## BiNaSr, (10-10)-oriented slab, about 7 Å thick (on the ordered crystal's own axes), with Ba for the outermost Sr
hybrid DFT (HSE06) results
theoretical band gap: 0.69 eV

## thortveitite-type Sc2Ge2O7 (space group C2/m), Ti substituting for Ge, 1 in 6
DFT (r2SCAN) results
substitution energy: -4.43 eV

## Sr4TaTi3O12 (space group Im-3m), neutral Ti-on-Sr antisite, 40-atom cell
DFT (PBEsol) results
density of states within about 0.4 eV of the Fermi level: 0.396 states/eV per atom

## ZnO (space group I4/m), (110) surface, 11.6 Å film
vdW-DF2 results
ionization energy: 6.25 eV
experiment: ZnO (P63mc): ionisation energy = 7.4 eV

## Mg6RhPt (space group C2/m), neutral Pt-on-Mg antisite (4-fold site), 32-atom cell, from the pure elements
hybrid DFT (HSE06) results
remark: doubtful: it includes the strain energy of another functional's geometry
formation energy: -0.66 eV

## tetragonal Cu2InSc2 (space group P4/mbm), (101) facet, 12.3 Å film
DFT (r2SCAN) results
mean distance to the nearest neighbour: 2.606 Å
distance between the film's outermost nuclei: 11.57 Å
shortest distance between two atoms: 2.427 Å

## tetragonal calcium selenate (space group I41/a), V_Se^{0} defect, 24-atom cell, from the pure elements
DFT (PBEsol) results
formation energy: 6.16 eV

## monoclinic HKO (space group P21/c), (010) facet, 3.9 Å film
DFT (r2SCAN) results
electron affinity: 0.75 eV

## tetragonal CuFe2Ni3 (space group P4/mmm)
N12 results
remark: doubtful: it includes the strain energy of another functional's geometry
formation energy: -0.01 eV per atom

## monoclinic Al5GaIn2S4SeTe3 (space group Cm)
HSE06+D3 results
volume: 26.8 Å³ per atom

## tetragonal IrNiSn4 (space group P4/mmm), (101) facet, 10.9 Å film
DFT (r2SCAN) results
density of states within about 0.2 eV of the Fermi level: 0.289 states/eV per atom

## monoclinic Al3As2In2Sb3 (space group Cm), Sn_As defect (next to 1 Al and 3 In), 1 in 6
hybrid DFT (HSE06) results
theoretical widest gap near the Fermi level: 0.682 eV
theoretical gap between filled and empty levels: 0.000 eV

## cubic Bi2Pt3Se2 (space group I213)
DFT (r2SCAN) results
lattice constant a: 8.608 Å
experiment: a = 8.493 Å (powder X-ray diffraction)

## tetragonal Fe2MnNi (space group I4/mmm)
hybrid DFT (HSE06) results
density of states within about 0.2 eV of the Fermi level: 0.542 states/eV per atom
spin polarisation near the Fermi level: -63.29 %
largest spin moment on one atom: 3.619 μB

## monoclinic Ge4Ir7Ni (space group C2/m)
DFT-LDA results
remark: doubtful: it includes the strain energy of another functional's geometry
formation energy: -0.07 eV per atom

## tetragonal Au2BaBiIn (space group I-4m2), Cd_In defect, 1 in 5
optPBE-vdW results
substitution energy: 0.08 eV

## orthorhombic CrRu3 (space group Imm2), V_Cr^{0} defect, 36-atom cell
r2SCAN+rVV10 results
density of states within about 0.4 eV of the Fermi level: 0.928 states/eV per atom

## monoclinic AlCa2Ga3 (space group Cm), (010) facet, 9.0 Å film
PET-OMAD-S (machine-learned potential) results
surface energy: 0.89 J/m²

## Hf2InN (space group R3m), (11-20) surface, 8.0 Å film
PET-OMat-S (machine-learned potential) results
surface energy: 1.66 J/m²

## rhombohedral FeTi2V3 (space group R-3m)
hybrid DFT (HSE06) results
elastic constant C33: 333.4 GPa
elastic constant C44: 89.74 GPa
Poisson's ratio (Hill average): 0.318

## NbN (space group I41md)
hybrid DFT (HSE06) results
theoretical band gap: 0.89 eV
experiment: NbN (δ, cubic, Fm-3m): band gap = 0 eV (a metal, no gap)

## orthorhombic Au7Ga2Zn2 (space group Imm2), (010) facet, 18.5 Å film
BEEF-vdW results
work function: 4.87 eV

## orthorhombic KRbSiZn (space group Amm2)
DFT (PBEsol) results
formation energy: 0.00 eV per atom

## triclinic bismuth sulphide (space group P-1), Si_Bi defect (site 2 of 3), 1 in 12
DFT (r2SCAN) results
remark: doubtful: the result may have an error that comes from the set-up or the analysis
mean distance from the doped site to its 6 nearest neighbours: 2.638 Å

## tetragonal AgAl3Mn2 (space group P4/mmm), Ag_Al^{0} defect (next to 4 Ag, 4 Al and 4 Mn), 24-atom cell, from the pure elements
DFT (r2SCAN) results
formation energy: 0.67 eV

## HfZr2N3 (space group P21/m)
DFT (r2SCAN) results
mean distance from Hf to its 6 nearest neighbours: 2.246 Å

## tetragonal Ge2HfTiV2 (space group I4mm)
DFT (r2SCAN) results
lattice constant a: 3.654 Å
lattice constant c: 14.16 Å

## orthorhombic CaMg2Rh (space group Pnma), (010) facet, 11.7 Å film
DFT (r2SCAN) results
mean distance to the nearest neighbour: 2.744 Å
distance between the film's outermost nuclei: 10.74 Å
shortest distance between two atoms: 2.633 Å

## hexagonal CoLa6Zn2 (space group P-62m)
DFT (r2SCAN) results
density of states within about 0.4 eV of the Fermi level: 1.154 states/eV per atom

## tetragonal Ag2AuS4V (space group I-42m), neutral vanadium-on-gold antisite, 32-atom cell
DFT-LDA results
density of states within about 0.4 eV of the Fermi level: 0.350 states/eV per atom
spin polarisation near the Fermi level: 60.05 %
net spin moment of the cell: 3.793 μB
largest spin moment on one atom: 2.079 μB

## orthorhombic CrNi5Rh2 (space group Pbam), Cr_Ni^{0} defect (site 2 of 3), 32-atom cell
vdW-DF-C09 results
density of states within about 0.4 eV of the Fermi level: 1.436 states/eV per atom

## rhombohedral Al9CaSr2 (space group R-3m), V_Al^{0} defect (site 1 of 3), 48-atom cell
BLYP results
density of states within about 0.4 eV of the Fermi level: 0.401 states/eV per atom